First-principles data

Calculations on hcp Cd in No. 194 (at 3 GPa) with DFT (r2SCAN) yield a density of states within about 0.2 eV of the Fermi level of 0.241 states/eV per atom.

With DFT-PBE, we obtain for InTe in No. 225 (at 8 GPa) a density of states within about 0.2 eV of the Fermi level of 0.393 states/eV per atom and a mean Fermi velocity of 11.50 10⁵ m/s.

With DFT (r2SCAN), we obtain for Al3NiPtIr in No. 99 a density of states within about 0.2 eV of the Fermi level of 0.294 states/eV per atom, a shear modulus (Hill average) of 79.54 GPa, a Young's modulus (Hill average) of 211.7 GPa, an elastic constant C11 of 294.6 GPa, an elastic constant C12 of 153.5 GPa and an elastic constant C13 of 186.8 GPa.

With SCAN, we obtain for CuNb in No. 194 (remark: doubtful) a density of states within about 0.2 eV of the Fermi level of 0.471 states/eV per atom and a mean Fermi velocity of 2.945 10⁵ m/s.

With DFT (LDA), we obtain for Sn5Ba in No. 191 (on the lattice of BaAu5) a density of states within about 0.2 eV of the Fermi level of 0.508 states/eV per atom.

Calculations on rock-salt NbC in No. 225 (-1.6% biaxial strain in the (001) plane) with revPBE yield a density of states within about 0.2 eV of the Fermi level of 0.362 states/eV per atom, a mean Fermi velocity of 8.121 10⁵ m/s, an energy relative to the unstrained cell of 13.43 meV/atom and a mean in-plane stress, positive in tension of -12.23 GPa.

Calculations on fluorite-type LuH2 in Fm-3m (+0.75% biaxial strain in the (001) plane) with DFT (r2SCAN) yield a density of states within about 0.2 eV of the Fermi level of 0.182 states/eV per atom, a mean Fermi velocity of 7.666 10⁵ m/s, a Drude plasma energy (mean over directions) of 5.245 eV, a Drude plasma energy (in the basal plane) of 5.252 eV, a Drude plasma energy (along c) of 5.233 eV and a resistivity times mean free path, ρλ (mean over directions) of 13.99 10⁻¹⁶ Ω m².

With AM05, we obtain for L12 Ni3Si (remark: doubtful) a density of states within about 0.2 eV of the Fermi level of 0.449 states/eV per atom.

Calculations on CsCl-type ZnAu with DFT (LDA) yield a density of states within about 0.2 eV of the Fermi level of 0.228 states/eV per atom.

With DFT (r2SCAN), we obtain for β-AlLi a density of states within about 0.2 eV of the Fermi level of 0.135 states/eV per atom.

With DFT-PBEsol, we obtain for NaCl-type LaS (at 0.5 GPa) a density of states within about 0.2 eV of the Fermi level of 0.545 states/eV per atom, a mean Fermi velocity of 7.231 10⁵ m/s, a Drude plasma energy (mean over directions) of 5.892 eV and a resistivity times mean free path, ρλ (mean over directions) of 10.92 10⁻¹⁶ Ω m².

As measured, W (Im-3m) has a product of resistivity and mean free path of 10.1 10⁻¹⁶ Ω m² (film, by Fuchs' model, Fuchs-Sondheimer fit of resistivity against thickness). As measured, unstrained W (Im-3m) has a plasma energy of 6.4 eV and a plasma energy of 6.2 eV (295 K, Drude fit). With DFT-PBEsol, we obtain for body-centered cubic W (-2% biaxial strain in the (111) plane) a density of states within about 0.2 eV of the Fermi level of 0.463 states/eV per atom, a mean Fermi velocity of 8.417 10⁵ m/s, a Drude plasma energy (mean over directions) of 8.072 eV, a Drude plasma energy (in the basal plane) of 8.085 eV, a Drude plasma energy (along c) of 8.045 eV and a resistivity times mean free path, ρλ (mean over directions) of 7.469 10⁻¹⁶ Ω m².

With DFT-PBE, we obtain for Cu3Au-type ZnPt3 a density of states within about 0.2 eV of the Fermi level of 0.904 states/eV per atom and a mean Fermi velocity of 4.282 10⁵ m/s.

Calculations on fluorite-type Ga2Pt in No. 225 with DFT-PBEsol yield a density of states within about 0.2 eV of the Fermi level of 0.378 states/eV per atom, a mean Fermi velocity of 10.62 10⁵ m/s, a Drude plasma energy (mean over directions) of 8.247 eV and a resistivity times mean free path, ρλ (mean over directions) of 8.103 10⁻¹⁶ Ω m².

With DFT-PBEsol, we obtain for AlNi2Hf in No. 225 (on the lattice of HfPd2Al) a density of states within about 0.2 eV of the Fermi level of 0.784 states/eV per atom, a mean Fermi velocity of 3.754 10⁵ m/s and a largest spin moment on one atom of 0.000 μB.

With DFT (r2SCAN), we obtain for Ta3Ru2Ti in P4/mmm a density of states within about 0.2 eV of the Fermi level of 0.608 states/eV per atom, a shear modulus (Hill average) of 77.37 GPa, a Young's modulus (Hill average) of 208.2 GPa, an elastic constant C11 of 309.6 GPa, an elastic constant C12 of 216.8 GPa and an elastic constant C13 of 175.6 GPa.

With DFT-PBEsol, we obtain for L21 SnNi2Ti a density of states within about 0.2 eV of the Fermi level of 0.651 states/eV per atom, a mean Fermi velocity of 3.119 10⁵ m/s, a shear modulus (Hill average) of 41.63 GPa, a Young's modulus (Hill average) of 115.7 GPa, an elastic constant C11 of 194.7 GPa and an elastic constant C12 of 164.1 GPa.

Calculations on L21 InCu2Y with DFT-PBEsol yield a density of states within about 0.2 eV of the Fermi level of 0.342 states/eV per atom, a mean Fermi velocity of 6.759 10⁵ m/s, a shear modulus (Hill average) of 42.88 GPa, a Young's modulus (Hill average) of 112.2 GPa, an elastic constant C11 of 142.1 GPa and an elastic constant C12 of 74.93 GPa.

Calculations on hexagonal close-packed Tc with DFT (r2SCAN) yield a density of states within about 0.2 eV of the Fermi level of 0.940 states/eV per atom, a mean Fermi velocity of 5.265 10⁵ m/s, a Drude plasma energy (mean over directions) of 8.330 eV, a Drude plasma energy (in the basal plane) of 7.722 eV, a Drude plasma energy (along c) of 9.428 eV and a resistivity times mean free path, ρλ (mean over directions) of 4.877 10⁻¹⁶ Ω m².

Calculations on AlB2-type VB2 in No. 191 with DFT-PBEsol yield a density of states within about 0.2 eV of the Fermi level of 0.391 states/eV per atom, a mean Fermi velocity of 5.029 10⁵ m/s, a Drude plasma energy (mean over directions) of 6.165 eV, a Drude plasma energy (in the basal plane) of 5.882 eV, a Drude plasma energy (along c) of 6.695 eV and a resistivity times mean free path, ρλ (mean over directions) of 7.113 10⁻¹⁶ Ω m².

With vdW-DF-C09, we obtain for ScMg4 in I4/m a density of states within about 0.2 eV of the Fermi level of 0.777 states/eV per atom.

As measured, Cr3Si (Pm-3n) has a shear modulus of 137 GPa, a Young's modulus of 351 GPa, a C11 of 415.5 GPa (single crystal, ultrasonic wave speeds), a C12 of 98.7 GPa and a C44 of 128.7 GPa (single crystal, ultrasonic wave speeds). With DFT-PBEsol, we obtain for A15 Cr3Si a density of states within about 0.2 eV of the Fermi level of 0.685 states/eV per atom, a shear modulus (Hill average) of 167.8 GPa, a Young's modulus (Hill average) of 416.6 GPa, an elastic constant C11 of 522.4 GPa, an elastic constant C12 of 142.0 GPa and an elastic constant C44 of 154.3 GPa.

With DFT-PBEsol, we obtain for Sb3AlP4 in P-4m2 a density of states within about 0.2 eV of the Fermi level of 0.344 states/eV per atom.

With DFT-PBEsol, we obtain for AlTi2N in No. 194 (+0.5% biaxial strain in the (0001) plane) a density of states within about 0.2 eV of the Fermi level of 0.464 states/eV per atom, an energy relative to the unstrained cell of 0.656 meV/atom and a mean in-plane stress, positive in tension of 1.693 GPa.